First-principles data

Q: What does HSEsol give for Al7BSb8 (Imm2) (remark: doubtful: it includes the strain energy of another functional's geometry)?
A: The formation energy referenced to the P42/mnm phases of AlSb and BSb is 68.83 meV per atom.

Q: What does HSE06 give for the (0001) surface of Rh2Pt (P-3m1) (19.9 Å film)?
A: The theoretical band gap is 0.00 eV.

Q: What does HSE06 give for a film with its surfaces parallel to the (001) planes of Ta-Mo compound Ta5Mo2 (about 14 Å thick ({310} on the underlying cubic axes), with Hf for the outermost Ta)?
A: The density of electronic states g(E) within roughly 0.2 eV on either side of the Fermi level is 0.821 states/eV per atom.

Task: estimate the PET-OMat-S (machine-learned potential) result for the (110) surface of NbCuAl (I4mm) (4.1 Å film).
Answer: surface energy σ 1.69 J m-2

Q: What does HSE06 give for a Si_{As} center in Ca3AsP2 (P-62m, no. 189) (1 in 6) (remark: doubtful: it includes the strain energy of another functional's geometry)?
A: The substitution energy is 2.29 eV.

Q: What does rVV10 give for Te4Bi3AsCl4 (Cm)?
A: The ΔHf is -0.62 eV per atom.

Task: estimate the r²SCAN+SOC result for the (11-20) surface of Hf2CBi (P63/mmc) (3.4 Å film).
Answer: work function Φ 4.36 eV

Task: estimate the PBEsol result for the (110) surface of CdPo (F-43m) (14.2 Å film).
Answer: surface energy σ 0.22 J m-2

Task: estimate the N12 result for a neutral V_{Ru} center (site 1 of 3) in Ru-Rh compound Ru5Rh (P-6m2, no. 187) (54-atom cell, Rh-rich) (remark: doubtful: it includes the strain energy of another functional's geometry).
Answer: formation energy E_f 3.13 eV

Task: estimate the OFR2 result for a Sb_{As} center (site 1 of 2) in B5N3As2 (Cm, no. 8) (1 in 6) (remark: doubtful: it includes the strain energy of another functional's geometry).
Answer: substitution energy 2.99 eV

Q: What does PBEsol give for the (11-20) surface of strontium magnesium zinc silicide (SrMgZn2Si2) (P-3m1, no. 164) (4.2 Å film)?
A: The work function Φ is 3.81 eV.

Q: What does r²SCAN+SOC give for the (10-10) surface of Mg-Ga compound Mg2Ga (P-62m, no. 189) (20.1 Å film)?
A: The density of electronic states g(E) within roughly 0.2 eV on either side of the Fermi level is 0.289 states/eV per atom.

Q: What does PBEsol+SOC give for a Ni_{Li} center in LiH3NI (P2_1, no. 4) (1 in 12)?
A: The net μ_spin per cell is 0.995 μ_B, the largest local spin magnetic moment μ_spin is 0.855 μ_B and the magnitude of the largest atomic orbital magnetic moment is 0.077 μ_B.

Task: estimate the HISS result for BaAg2BSe4 (100) (I-42m, no. 121) (10.2 Å film).
Answer: theoretical band gap 0.00 eV

Task: estimate the AM05 result for the (001) surface of magnesium yttrium germanide (MgYGe) (I4/mmm, no. 139) (7.6 Å film).
Answer: surface energy σ 1.02 J m-2

Task: estimate the r2SCAN result for a Hg_{Ga} center in orthorhombic lanthanum gallate (1 in 8).
Answer: theoretical largest energy gap near the Fermi level 2.891 eV and theoretical electronic gap between occupied and empty levels 0.253 eV
Measurements on undoped LaGaO3 (Pnma) find a band gap of 4.4 eV.

Q: What does r²SCAN+rVV10 give for a Hg_{Ga} center in gallium(II) sulfide (GaS) (R-3m, no. 166) (1 in 14) (remark: doubtful: it includes the strain energy of another functional's geometry)?
A: The substitution energy is 1.91 eV.

Q: What does PBEsol give for the (010) surface of Ca3Cu2O5 (Immm) (3.8 Å film)?
A: The work function Φ is 4.18 eV.

Q: What does r2SCAN give for a film with its surfaces parallel to the (101) planes of Ba-Ca-Zn compound Ba4CaZn (about 8 Å thick (on the ordered crystal's own axes))?
A: The work function Φ is 2.32 eV.

Task: estimate the LDA result for Ti2GeO6 (C222, no. 21) (remark: doubtful: the cell and its end members may not have kept one structure).
Answer: formation energy referenced to the P6222 phases of TiO2 and GeO2 -17.42 meV per atom

Task: estimate the MACE-MPA-0 (machine-learned potential) result for MgZn4S4Se (Imm2).
Answer: compression modulus 64 GPa

Task: estimate the r²SCAN+rVV10 result for a Te_{Se} center in Pb5SnS5Se (P3m1, no. 156) (1 in 4).
Answer: substitution energy 0.52 eV

Task: estimate the HSE06+D3 result for Al2SnIBr5 (P1).
Answer: nearest-neighbor distance averaged over Br atoms 2.359 angstrom

Task: estimate the AM05 result for an O_{F} center in sodium strontium gallium fluoride (NaSrGaF6) (P312, no. 149) (16.7% O).
Answer: net μ_spin per cell 1 μ_B and largest local spin magnetic moment μ_spin 0.774 μ_B